DFT results

Q: What does DFT-PBEsol give for tetragonal ZrGeO₄ (zirconium orthogermanate) [I4₁/amd]?
A: The electron band mass is 0.57 m₀.

Q: What does DFT-PBEsol give for tetragonal Sr₂Sc₂O₅ (strontium scandium oxide) [P4/mmm]?
A: The electron band mass is 0.74 m₀.

Task: estimate the HLE17 result for rhombohedral Ba₄IrS₆ (barium iridium sulfide) [R3̄c].
Answer: N(E) within ~0.4 eV of E_F 0.726 states/eV per atom

Q: What does PET-OMAD-S+D3(BJ) (machine-learned potential) give for monoclinic C₈H₂₀Cl₄Se₂Sn [P2₁/c] (pressure: 2 GPa)?
A: The V/N is 9.9 Å3/atom.
Experiment gives C8H20Cl4Se2Sn (P21/c) at ambient pressure a volume of 11.92 Å³/atom (120 K, diffraction).

Task: estimate the r²SCAN+D3(BJ) result for tetragonal Cd₂Zn₃Se₅ (cadmium zinc selenide) [I4̄m2] (+3.6% (001) biaxial strain).
Answer: directionally averaged hole effective mass (harmonic mean) 0.290 m₀, E_strained − E_unstrained 11.43 meV per atom and average in-plane stress (σ_xx + σ_yy)/2 (tensile > 0) 1.996 GPa

Task: estimate the DFT-r2SCAN result for rhombohedral MgCr₂TaO₆ (magnesium chromium tantalum oxide) [R3] (remark: doubtful: the run may have ended in a false, metastable or unconverged electronic or spin state).
Answer: V/N 10.3 Å3/atom

Task: estimate the PET-OMat-S (machine-learned potential) result for Ag4MnNiGe2S8 [Amm2].
Answer: isotropic shear modulus μ (Hill approximation) 18.03 GPa, Young's modulus (Voigt–Reuss–Hill average) 48.95 GPa, Poisson's ratio ν_H in the Hill approximation 0.358, speed of sound (longitudinal, polycrystalline) 4.233 km/s, transverse sound velocity v_t of the polycrystalline aggregate 1.992 km/s and Debye temperature derived from elastic moduli 239.6 K

Q: What does rVV10 give for orthorhombic C₄H₆N₂S₂Sn [Pmmn] (pressure: 2 GPa)?
A: The electron band mass is 1.02 m₀.

Task: estimate the HISS result for trigonal Mn-Fe-Co-Pt compound MnFe₂Co₄Pt₂ [P3m1] (+2% (0001) biaxial strain) (remark: doubtful: the cells may be in different spin or electronic states, so their differences needn't come from the stated change).
Answer: total magnetic moment per atom 2.15 μB per atom

Q: What does DFT-PBEsol give for tetragonal Mn₂CoSi (manganese cobalt silicide) [I4/mmm] (remark: doubtful)?
A: The total magnetic moment per atom is 0.75 μB per atom.

Task: estimate the DFT-PBEsol result for Ti8Co3Cu5 [P4mm].
Answer: total magnetic moment per atom 0.07 μB per atom

Q: What does DFT-PBEsol give for rhombohedral LiGe₂ (lithium germanide) [R3̄m] (remark: without LO-TO splitting)?
A: The highest-frequency Γ mode without LO–TO splitting is 393 cm⁻¹.